Computed values

| Formula | Space group | Case | measured | Method | Computed electronic band gap [eV] |
|---|---|---|---|---|---|
| LiHfRhSn | F-43m | - | - | SCAN | 1.5 |
| Cu₂TlAlS₄ | I4̄ | - | - | evGW0@r2SCAN | 0.7 |
| Rb3NbSeTe3 | R3m | -1.2% biaxial strain in the (0001) plane | - | r2SCAN | 1.5 |
| Bi2O2Se | I4/mmm | - | - | B1WC | 1.3 |
| SrGaN | P4/nmm | - | - | HSE06 | 0.0 |
| Pb3Sn2SeTe4 | I4mm | - | - | HSE06 | 0.5 |
| layered perovskite Sr₂TiO₄ | - | under +1.5% shear between [100] and [001] | unstrained Sr2TiO4 (I4/mmm): band gap 3.25 eV (powder, photoelectrochemical photocurrent spectrum) | PBEsol | 2.0 |
| AgBO2 | C2/c | - | - | vdW-DF-C09 | 1.7 |